When rock-salt MgTe is calculated with AM05, the conduction-band effective mass is 0.21 mₑ. We ran DFT-PBEsol on Fe2Mn in I4/mmm (remark: doubtful) and found that its magnetic moment is 0.69 μB/atom. When AlB5N6 in P31m is calculated with WC, the computed E_g^dir is 5.068 eV. We ran DFT-PBEsol on MgZn7O8 in Cm (+2% uniaxial strain along [100]) and found that its conduction-band effective mass is 0.16 mₑ. We ran RPBE on lanthanum iron aluminum oxide (La2FeAlO6) in P4/mmm and found that its magnetic moment is 0.25 μB/atom. In the lab, AlN (P63mc) shows a band gap of 6.3 eV (hexagonal). When wurtzite AlN in P6_3mc is calculated with PBEsol0, the computed bandgap is 6.07 eV. When LaYTaNbO8 in P2 is calculated with DFT-PBEsol, the conduction-band effective mass is 2.12 mₑ. When Ta2AsP in P-6m2 (+3% strain along [11-20], no Poisson relaxation) is calculated with DFT-PBEsol (remark: without LO-TO splitting), the highest-frequency Γ mode without LO–TO splitting is 363 cm-1. When an ultrathin sheet of GaSbSTe2 is calculated with MACE-MPA-0 (machine-learned potential) (remark: without LO-TO splitting), the highest-frequency Γ mode without LO–TO splitting is 208 cm-1. We ran DFT-PBEsol on CoIrPt2CuAl5 in Pm and found that its ρ is 10.54 g/cc, its ⟨d_NN⟩ is 2.537 angstrom, its unit-cell parameter a is 6.659 angstrom, its lattice constant b is 2.964 angstrom, its c lattice constant is 6.706 angstrom and its β angle of the conventional unit cell is 90.44 degrees. We ran PET-MAD-S 1.6 (machine-learned potential) on niobium tungsten molybdenum silicide (NbWMoSi6) in Fmm2 (biaxially strained by +2.4% in the (001) plane) and found that its E_strained − E_unstrained is 22.21 meV per atom and its ⟨σ_∥⟩ (tension positive) is 10.32 GPa. When Al6N5P in P-6m2 is calculated with PBE+D3(BJ), the directionally averaged hole effective mass (harmonic mean) is 1.597 mₑ. We ran r2SCAN+D3(BJ) on GaBNAs in P-6m2 (external pressure of 2 GPa) and found that its volume per atom is 16.1 Å^3/atom. As measured, unstrained B (R-3m) has a volume of 7.32 Å³/atom (diffraction). When α-B in R-3m (-1.5% uniaxial strain parallel to [1-100]) is calculated with DFT-PBEsol, the volume per atom is 7.1 Å^3/atom. When barium indium aluminum antimonide (Ba10InAl10Sb) in Pmm2 is calculated with DFT-r2SCAN, the DOS within ~0.4 eV of E_F is 0.453 states/eV per atom. We ran SevenNet-l3i5+D3(BJ) (machine-learned potential) on GeSSe in P3m1 and found that its volume per atom is 20.3 Å^3/atom. When ruthenium cobalt platinum silicide (RuCoPtSi6) in Imm2 is calculated with DFT-PBE, the volume per atom is 14.5 Å^3/atom. We ran DFT-PBE on a sheet of MoTe2 (+2% uniaxial strain in its plane, at right angles to a shortest lattice vector) and found that its unit-cell parameter a is 3.441 angstrom, its lattice constant b is 6.488 angstrom, its ⟨d_NN⟩ is 2.754 angstrom, its vertical height h between the lowest and highest atoms is 4.141 angstrom, its shortest bond length from Mo to its first coordination sphere is 2.712 angstrom and its longest Mo bond length in the first coordination shell is 2.924 angstrom. When tantalum titanium molybdenum sulfide (Ta2TiMoS8) in Pmm2 is calculated with r2SCAN+D3(BJ), the ρ is 5.539 g/cc, the ⟨d_NN⟩ is 2.434 angstrom, the unit-cell parameter a is 3.272 angstrom, the lattice constant b is 12.19 angstrom, the c lattice constant is 5.729 angstrom and the average Ti-site bond length (6 nearest neighbors) is 2.436 angstrom. When hafnium zirconium carbide (Hf2ZrC3) in Cmmm is calculated with DFT-PBE, the formation energy per atom is -0.98 eV/atom. When indium gallium aluminum arsenide (In2GaAlAs4) in P3m1 is calculated with DFT-HSE06, the computed bandgap is 0.51 eV. When tungsten molybdenum oxide (WMoO6) in P2_1/m (biaxially strained by +1% in the (001) plane) is calculated with WC, the directionally averaged hole effective mass (harmonic mean) is 1.743 mₑ. When unstrained LaN (Fm-3m) is measured, the volume is 18.30 Å³/atom (diffraction). We ran DFT (LDA) on rock-salt LaN in Fm-3m (+2.4% uniaxial strain along [001]) and found that its volume per atom is 18.0 Å^3/atom. When barium strontium titanium oxide (BaSrTi2O6) in Fm-3m (+0.75% uniaxial strain parallel to [111]) is calculated with rigid-ion Morse (force field), the E_strained − E_unstrained is 0.662 meV per atom and the uniaxial stress (+ tensile, − compressive) is 2.267 GPa. When hafnium zirconium vanadium oxide (HfZrVO6) in P3m1 is calculated with SevenNet-0 (machine-learned potential), the elastic constant C44 is 124.2 GPa, the Voigt-Reuss-Hill Poisson ratio ν_VRH is 0.335, the polycrystalline longitudinal sound velocity is 6.666 km s⁻¹, the v_t (polycrystal) is 3.322 km s⁻¹ and the Debye temperature derived from elastic moduli is 507.0 K. When B2Al2N3P in Pm is calculated with DFT-PBEsol, the computed E_g^dir is 1.535 eV. We ran DFT-PBE on gold iridium vanadium carbide (Au2IrV2C5) in Imm2 and found that its formation energy per atom is 0.46 eV/atom. When MgAlSe2I in P2/m (+1.8% shear deformation between [001] and [010]) is calculated with GW (G0W0@PBEsol), the computed bandgap is 2.11 eV. We ran r2SCAN+D3(BJ) on indium gallium telluride (In5Ga3Te8) in P3m1 and found that its ρ is 5.542 g/cc, its ⟨d_NN⟩ is 2.716 angstrom, its unit-cell parameter a is 4.220 angstrom, its c lattice constant is 35.05 angstrom and its average Te-site bond length (3 nearest neighbors) is 2.783 angstrom. In experiments on MgGeO3 (phase not stated), the formation enthalpy is -1208.3 kJ/mol (298 K). When ilmenite-type MgGeO3 in R-3 is calculated with r2SCAN+rVV10, the formation energy per atom is -2.41 eV/atom. We ran SevenNet-0 (machine-learned potential) on TiGeO4 in Pnc2 and found that its formation energy per atom is -2.33 eV/atom. We ran DFT-r2SCAN on tin mercury sulfide (SnHgS2) in P4mm and found that its computed bandgap is 0.00 eV.